DFT results

* Mg5Se2Te3 in R3m: DFT (r2SCAN) hole effective mass mh* harmonically averaged over directions 0.557 m₀
* InAgNF in #160: PBE+D3(BJ) E_form -0.37 eV/atom
* zinc blende gallium bismuthide: PBEsol+D3(BJ) density of states within about 0.2 eV of the Fermi energy 0.083 states/eV per atom
* HfZrO4 (HZO) in #115, at p = 20 GPa: GW (G0W0@LDA) calculated E_gap 6.03 eV
* GaS (gallium(II) sulfide), 2D sheet, biaxially strained in plane by +1.2%: WC lowest optical-branch frequency at the BZ center (negative for an imaginary mode) 66.78 cm⁻¹
* TaBiBa2O6 in #25, +2% uniaxial deformation along [001]: GLLB-SC hole effective mass mh* harmonically averaged over directions 1.295 m₀
* Bi4S3Te3 in #10: r²SCAN+D3(BJ) calculated minimum direct band gap 0.512 eV; vs lab value: Bi2Te1.5S1.5 (alloy, R-3m): band gap = 0.2 eV (ARPES at 10-80 K)
* lithium niobate-type FeTiO3: DFT-PBE atomic volume 10.4 Å^3/atom; vs lab value: FeTiO3 (R-3): volume = 10.53 Å³/atom (diffraction)
* ideal β-cristobalite silicon dioxide, (110) biaxial strain, ε = -2%: DFT-PBE atomic volume 16.9 Å^3/atom; vs lab value: unstrained SiO2 (Fd-3m): volume = 15.04 Å³/atom (diffraction)
* LaAlGe (lanthanum aluminum germanide) in #187: DFT-PBE E_form -0.70 eV/atom
* TaMoCo6 in P4/mmm: MACE-MPA-0 (machine-learned potential) lowest optical-branch frequency at the BZ center (negative for an imaginary mode) 116.5 cm⁻¹
* Tm3Ni13B2 in P6/mmm: DFT-PBE E_form -0.45 eV/atom